DFT results

Calculations on AsIn₄PSb₂ in C2, #5 with vdW-DF2 (remark: doubtful: it includes the strain energy of another functional's geometry) yield an energy per atom referenced to the P4̄m2 atomic arrangement of -3.448 meV/atom. Calculations on a 2D slab of BiGeSbTe₄ (+1.2% biaxial strain in its plane) with r2SCAN yield a strain energy of 2.058 meV/atom and a mean in-plane 2D stress (positive = tensile) of 1.257 N/m. With AM05, we obtain for Pb4Sn3S7 in Imm2 a calculated band-gap energy of 0.0 eV. With r2SCAN, we obtain for ClNZr in P4/nmm, #129 a volume of 18 Å^3/atom. In the lab, ClNZr (R-3m) shows a volume of 17.29 Å³/atom (diffraction). Calculations on Al₅Cu₃IrRu in Cm, #8 with HSE06 yield a volume of 14 Å^3/atom. With PBEsol, we obtain for Ag₂GeMgS₄ in I4̄2m, #121 a lowest optical-branch frequency at the BZ center (negative for an imaginary mode) of -57.52 1/cm. With MACE-MPA-0 (machine-learned potential), we obtain for CeSn in I4₁/amd, #141 (remark: without LO-TO splitting) a top zone-centre optical mode of 135 1/cm. With PET-MAD-S 1.6 (machine-learned potential), we obtain for Ir₂NbSb₂Y in Pmn2₁, #31 a ΔE_f of -0.8 eV atom⁻¹. With r2SCAN, we obtain for AuIn₂ in Pnma, #62 (-2% biaxial strain in the (010) plane) (remark: doubtful) a strain energy of 4.982 meV/atom. With LDA (VWN), we obtain for MoNbPt₆ in P4/mmm, #123 a density of states within about 0.2 eV of the Fermi energy of 1.330 states/eV per atom, a near-E_F spin polarization of 8.43 % and a max. atomic spin moment m_s of 0.680 Bohr magnetons. Calculations on C₁₄H₁₀N₂ in P2₁/c, #14 with r2SCAN+D3(BJ)-ATM yield a ΔE_f of 0.0 eV atom⁻¹. With HSE06+D3(BJ), we obtain for monoclinic As₂Te₃ (+2% uniaxial strain along [001]) a calculated band-gap energy of 0.8 eV. As measured, unstrained As2Te3 (monoclinic, C2/m) has a band gap of 1.0 eV (0 K). Calculations on BaO₃Zn₂ in Immm, #71 with rigid-ion Morse (force field) (remark: doubtful: it relaxed to a cell whose proportions differ from the given one's by over 8%) yield a volume of 13 Å^3/atom. With PBEsol, we obtain for CoCsH₆Pb in Cm, #8 a ρ of 5.460 g/cm³, an average nearest-neighbor distance of 1.777 Å, a cell length a of 8.462 Å, a unit cell dimension b of 4.882 Å, a unit-cell parameter c of 5.965 Å and an angle between the a and c axes of the conventional cell of 90.03 deg. With evGW0@PBEsol, we obtain for AsCuLiRb in P2₁/m, #11 (+2% biaxial strain in the (001) plane) a calculated band-gap energy of 1.0 eV. With PET-OMat-S (machine-learned potential), we obtain for Cs2RbRuF6 in I4/m an elastic constant C44 of 0.54 GPa and a ν_H of 0.420. With HSEsol, we obtain for Rb4RuO4 in C2/m a magnetic moment of 0.2 μ_B/atom. With WC, we obtain for MgPb₂Se₄Zn in Pmmm, #47 (on the lattice of Pb2CdZnSe4) a density of states within about 0.2 eV of the Fermi energy of 0.164 states/eV per atom. Calculations on CoNi₄Ru₂ in Imm2, #44 with PBEsol yield a ρ of 10.45 g/cm³, an average nearest-neighbor distance of 2.462 Å, a cell length a of 2.530 Å, a unit cell dimension b of 3.550 Å, a unit-cell parameter c of 17.55 Å and a ⟨d_NN⟩ (Ru site, 12-fold coordination) of 2.530 Å. Calculations on O₃S in P2₁/c, #14 (-2% uniaxial strain along [001]) with r2SCAN+D3(BJ) yield a calculated band-gap energy of 6.1 eV. With PET-OMAD-S+D3(BJ) (machine-learned potential), we obtain for HfPt₂S₈Sn in C2/m, #12 a volume of 20 Å^3/atom. With r2SCAN, we obtain for CdCsMg₃P₃ in Pmm2, #25 (on the lattice of CsMg3CdAs3) (remark: doubtful) a hole effective mass (harmonic mean over directions) of 1.178 m_0. Calculations on Cd₅STe₅Zn in P3m1, #156 with PBEsol yield a ΔE_f of -0.4 eV atom⁻¹. Calculations on C₅N₄ in R3c, #161 (+2.25% shear strain between [1-100] and [11-20]) with r2SCAN+D3(BJ) (remark: doubtful) yield a hole effective mass (harmonic mean over directions) of 2.709 m_0. Calculations on Fe₃Mn₃Ni₂Pt₂ in P4mm, #99 (at 6 GPa) with HSE06 yield a calculated band-gap energy of 0.0 eV. Calculations on CaCoP₂Rh in I4̄m2, #119 (+1.5% biaxial strain in the (100) plane, other dimensions held) with PBEsol yield a near-E_F spin polarization of 18.94 %, a max. atomic spin moment m_s of 0.557 Bohr magnetons and a mean in-plane stress (negative in compression) of 4.070 GPa. Calculations on rocksalt HgO (at 8 GPa) with AM05 yield a density of states within about 0.2 eV of the Fermi energy of 0.367 states/eV per atom and an avg. Fermi velocity v_F of 3.441 10⁵ m/s. Calculations on MnCu2B4 in Immm with MACE-MPA-0 (machine-learned potential) (remark: doubtful: it relaxed to a cell whose proportions differ from the given one's by over 8%) yield a G_H of 60.97 GPa, a VRH-averaged elastic modulus E of 157.7 GPa, a ν_H of 0.293, a polycrystalline longitudinal elastic wave velocity v_l of 5.681 km/s, a v_t (polycrystal) of 3.072 km/s and a Debye temperature derived from elastic moduli of 504.7 K. Calculations on C₃₀H₂₀ in P1̄, #2 (at 2 GPa) with HSE06+D3 yield a calculated band-gap energy of 2.1 eV. With r2SCAN, we obtain for NpRu₂Si₂ in I4/mmm, #139 a ΔE_f of -0.8 eV atom⁻¹. Calculations on GaIn₇S₄Se₄ in P3m1, #156 with rev-vdW-DF2 yield a hole effective mass (harmonic mean over directions) of 0.189 m_0. With PBEsol, we obtain for NbTa₈ in I4/mmm, #139 (on the lattice of NbW8) a density of states within about 0.2 eV of the Fermi energy of 1.178 states/eV per atom.